Crystal & Space group & System & Functional & Remark & Result & measured \\
\hline
tetragonal N2 Sb1 Th2 & I4/mmm & ε$_{biax}$ = -1% in the (001) plane & CHGNet 0.3.0 (machine-learned potential) & - & frequency of the lowest Γ-point optical mode (negative values denote imaginary frequencies) 56.46 cm^-1 & - \\
monoclinic Be1 Ga2 O4 & P2$_{1}$/m & biaxially strained by +3.6% in the (001) plane, cell otherwise fixed & WC & - & strain energy per atom 27.61 meV atom⁻¹; mean in-plane normal stress in the tension-positive convention 9.900 GPa & - \\
PtSi & P63/mmc & at 12 GPa & GGA-PBEsol & - & volume 15 Å³ per atom & PtSi (Pnma) at ambient pressure: volume 14.79 Å³/atom (diffraction) \\
NbGeC2 & P3m1 & - & MACE-MPA-0 (machine-learned potential) & - & frequency of the lowest Γ-point optical mode (negative values denote imaginary frequencies) 25.78 cm^-1 & - \\
tetragonal O9 Pb2 Sn1 Ti3 & P4/mmm & - & GGA-PBE & - & volume 12 Å³ per atom & - \\
rhombohedral ordered Ga$_{0.5}$Al$_{0.5}$N & R3m & - & rSCAN & - & computed direct band gap 3.218 eV & - \\
Hf2 S3 Se3 Sn1 & - & two-dimensional crystal & GGA-PBE & - & avg. NN distance r$_{NN}$ 2.586 Å; thickness between the outermost atoms 3.342 Å; unit-cell edge length a 3.729 Å; b-axis length 19.53 Å; ⟨d⟩ from the Sn site to its 6 NNs 2.672 Å & - \\
RbBiO3 & Pm-3m & -2.4% uniaxial strain along [110] & vdW-DF-cx & - & DOS within ~0.2 eV of E$_{F}$ 0.401 states/eV per atom & - \\
zinc-blende BP & F-43m & +1.2% biaxial strain in the (110) plane & GGA-PBEsol & - & frequency of the lowest Γ-point optical mode (negative values denote imaginary frequencies) 784.9 cm^-1; direction-averaged optical dielectric constant 9.354; direction-averaged n(0) 3.058 & unstrained BP (F-43m): refractive index 3.32 (at 488 nm, 298 K, Brewster angle); unstrained BP (zincblende, F-43m): electronic permittivity 8.6 \\
tetragonal Ca1 O6 Sn1 Zr2 & P4/mmm & - & GGA-PBE & doubtful & directionally averaged hole effective mass (harmonic mean) 1.605 m₀ & - \\
hexagonal C5 Ta2 Zr3 & P$\bar{6}$m2 & - & vdW-DF-cx & doubtful: it includes the strain energy of another functional's geometry & E$_{f}$ -0.3 eV per atom & - \\
InGaP2 & P3m1 & P3m1 order with 12% unlike pairs & GFN1-xTB (tight binding) & - & volume 24 Å³ per atom & - \\
BaSrTi2O6 & Fm-3m & +1.5% uniaxial strain along [111] & CHGNet 0.3.0 (machine-learned potential) & - & strain energy per atom 1.924 meV atom⁻¹; uniaxial tensile stress (negative in compression) 3.235 GPa & - \\
hexagonal Rh1 Ru3 & P$\bar{6}$m2 & ε$_{biax}$ = -0.5% in the (0001) plane & GGA-PBE & - & perpendicular strain ε$_{⊥}$ along the (0001) normal 0.309 % & - \\
tetragonal O7 Pb3 Zr2 & I4/mmm & - & revPBE & - & volume 16 Å³ per atom & - \\
rhombohedral Pb1 Te2 Yb1 & R$\bar{3}$m & - & TPSS & 4f levels left out & computed electronic band gap 1.5 eV & - \\
fluorite cadmium(II) fluoride & Fm$\bar{3}$m & ε$_{biax}$ = -2% in the (111) plane & GGA-PBE & - & computed direct band gap 3.402 eV & unstrained CdF2 (Fm-3m): smallest direct gap 8.4 eV \\
W4S5Se3 & Pm & Pm order with 25% unlike pairs & r2SCAN+rVV10 & - & computed direct band gap 1.414 eV & - \\
rhombohedral Ag1 Ga1 Os2 Zn4 & R$\bar{3}$m & - & GGA-PBE & - & DOS within ~0.2 eV of E$_{F}$ 0.369 states/eV per atom & - \\
trigonal Fe2 Mn1 & P$\bar{3}$m1 & ε$_{biax}$ = -4.5% in the (0001) plane & LDA & - & DOS within ~0.2 eV of E$_{F}$ 1.503 states/eV per atom; Fermi velocity averaged over the Fermi surface 3.211 10⁵ m/s; strain energy per atom 107.8 meV atom⁻¹; mean in-plane normal stress in the tension-positive convention -42.86 GPa & - \\
Bi1 Sb1 Sc2 Se4 Te2 & - & two-dimensional crystal, isotropic in-plane strain of -2% & HSE & doubtful & IP 4.7 eV & - \\
tetragonal Li2 Mo1 O6 Ti1 & P4/mmm & at a pressure of 5 GPa & vdW-DF & - & volume 11 Å³ per atom & - \\
monoclinic Ge2 Mg3 N6 Si1 & C2/m & - & LDA & - & computed direct band gap 2.906 eV & - \\
cubic K1 P2 Sb1 & Fd$\bar{3}$m & - & LDA & - & DOS within ~0.2 eV of E$_{F}$ 0.890 states/eV per atom & - \\
tetragonal Al2 Ba1 Hf1 O6 & P4/mmm & - & SevenNet-l3i5 (machine-learned potential) & - & elastic stiffness coefficient c$_{44}$ 117.3 GPa; ν$_{VRH}$ 0.258; v$_{L}$ (polycrystal) 6.730 km s⁻¹; polycrystalline transverse sound velocity 3.843 km s⁻¹; Debye temperature Θ$_{D}$ from the average sound velocity 578.4 K & - \\
orthorhombic ordered Si$_{1.5}$Ge$_{0.5}$Ta & F222 & - & r²SCAN & - & unit-cell edge length a 3.113 Å; b-axis length 4.934 Å; lattice parameter c 25.46 Å; crystallographic density D$_{x}$ 8.810 g/cc; avg. NN distance r$_{NN}$ 2.528 Å & - \\
hexagonal ordered Mn$_{2}$Ga$_{0.5}$Al$_{0.5}$C & P$\bar{6}$m2 & - & GGA-PBEsol & - & net magnetic moment μ 0.8 μB per atom & - \\
tetragonal Ag1 Na1 O1 & I4/mmm & - & PET-OMat-S (machine-learned potential) & - & volume 18 Å³ per atom & volume 17.43 Å³/atom (diffraction) \\
monoclinic Co1 Ni2 Pt3 & C2/m & ε$_{biax}$ = -0.75% in the (001) plane & EAM (force field) & - & volume 13 Å³ per atom & - \\
monoclinic Al2 N5 Sc2 Y1 & Cm & - & PET-OMAD-S+D3(BJ) (machine-learned potential) & without LO-TO splitting & ω$_{max}$(Γ) 737 cm^-1 & - \\
HfWO5 & Pmn21 & - & GGA-PBEsol & - & computed direct band gap 0.882 eV & - \\
GeSn2N4 & Pm & - & GGA-PBE & - & m$_{e}$* 0.13 m₀ & - \\